First-principles data

| formula | symmetry | system | method | remark | result | measured |
|---|---|---|---|---|---|---|
| InAsN2 | P-4m2 | - | DFT (PBEsol) | - | average volume per atom 14.4 Å3/atom | - |
| Ti4TeSe3 | P-6m2, hexagonal | - | SevenNet-0 (machine-learned potential) | - | elastic stiffness coefficient c44 72.44 GPa; Poisson's ratio ν_H in the Hill approximation 0.279; polycrystalline longitudinal sound velocity 4.791 km s⁻¹; shear sound speed (polycrystalline) 2.651 km s⁻¹; Debye temperature from elastic constants 334.5 K | - |
| FeCo3GeSi3 | R3 | - | DFT (PBE) | - | D(E) averaged from about 0.2 eV below to about 0.2 eV above E_F 0.612 states/eV per atom; spin polarization around the Fermi energy -61.13 %; highest spin moment of any atom 0.508 μ_B | - |
| Zn3CdSe4 | P-43m, cubic | biaxial ε_∥ = -0.8%, (001) plane | DFT (PBEsol) | - | computed E_g (direct) 0.973 eV | Zn3CdSe4 (alloy, F-43m): band gap 2.46 eV (film, 15 K, photoluminescence) |
| MgHfB4 | Pmmm | - | SevenNet-0 (machine-learned potential) | - | bulk elastic modulus 184 GPa | - |
| Rh4ZnMgO8 | F-43m, cubic | - | DFT (PBEsol) | doubtful: it includes the strain energy of another functional's geometry | ΔE_f -1.14 eV/atom | - |
| ZnTeO4 | F-43m, cubic | - | DFT (PBE) | doubtful | directionally averaged hole effective mass (harmonic mean) 4.998 m_0 | - |
| MnCuSb | F-43m, cubic | - | DFT (PBE) | not the ground state | ρ 7.072 g/cm³; average nearest-neighbor distance 2.636 Å; unit cell dimension a 6.088 Å; mean distance d_avg of the 8 nearest atoms from the Cu site 2.636 Å | a = 6.095 Å (X-ray powder diffraction) |
| cubic perovskite CdCsBr3 | - | - | HSE06 hybrid DFT | - | computed E_g (direct) 2.323 eV | CdCsBr3 (P63/mmc): optical gap 4.1 eV (experimental value quoted from earlier work) |
| Fe2SiO4 spinel | - | - | DFT (PBEsol) | - | net spin moment 1.14 Bohr magnetons per atom | - |
| Mo2AlKO8 | P-3m1, trigonal | biaxial ε_∥ = +1.2%, (0001) plane | HSE06@PBE | - | computed bandgap 5.65 eV | - |
| YLuF6 | P2/m | - | DFT (PBEsol) | doubtful | directionally averaged hole effective mass (harmonic mean) 2.221 m_0 | - |
| MnPTe3 | C2/m, monoclinic | biaxial ε_∥ = -1%, (001) plane | vdW-DF | - | D(E) averaged from about 0.2 eV below to about 0.2 eV above E_F 0.385 states/eV per atom; highest spin moment of any atom 2.763 μ_B | - |
| Ti2SnPb3O9 | P4/mmm, tetragonal | - | DFT (PBEsol) | - | computed E_g (direct) 1.732 eV | - |
| ScAuCs2Cl6 | P-3m1, trigonal | - | DFT (PBEsol) | - | computed bandgap 2.12 eV | - |
| Pt3Se4Te2 | - | 2D form, +2% in-plane biaxial strain | AM05 | - | D(E) averaged from about 0.2 eV below to about 0.2 eV above E_F 0.286 states/eV per atom; strain energy 8.159 meV per atom; average in-plane stress σ_2D (+ tensile, − compressive) 4.322 N/m | - |
| SnHf3O8 | P-43m, cubic | - | HSE06@PBE | - | computed E_g (direct) 5.531 eV | - |
| Fe2CrHf | P4/mmm, tetragonal | -2.4% strain applied along the [001] axis | PET-MAD-S 1.6 (machine-learned potential) | without LO-TO splitting | highest-frequency Γ mode without LO–TO splitting 293 cm-1 | - |
| TiSrO3 | Amm2, orthorhombic | - | MACE-MPA-0 (machine-learned potential) | - | average volume per atom 12.4 Å3/atom | TiSrO3 (Pm-3m): volume 11.91 Å³/atom (diffraction) |
| CaB2PtO6 | R-3, rhombohedral | biaxial ε_∥ = +1%, (10-10) plane | SCAN | - | strain energy 1.439 meV per atom; half-trace of the in-plane stress tensor (compression negative) 2.213 GPa | - |
| GaNiPd2 | Pmm2, orthorhombic | - | DFT (PBEsol) | - | ΔE_f -0.32 eV/atom | - |
| KCsH2F4 | I422, tetragonal | biaxial ε_∥ = +2.4%, (001) plane | PET-OMat-S+D3(BJ) (machine-learned potential) | - | strain energy 2.886 meV per atom; half-trace of the in-plane stress tensor (compression negative) 1.146 GPa | - |
| cubic ZrBaO3 | - | - | LAK | - | effective mass of electrons 0.54 m_0 | - |
| anatase HfO2 | - | - | DFT (PBE) | doubtful; without LO-TO splitting | highest-frequency Γ mode without LO–TO splitting 636 cm-1 | HfO2 (monoclinic, P21/c): highest zone-centre phonon 774 cm⁻¹ (highest Raman-active mode, Raman spectroscopy) |